DFT results

* CaB$_{2}$O$_{4}$-I: HSE06 atomic volume 11.2 A^3/atom; vs measured: volume 10.98 Å³/atom (diffraction)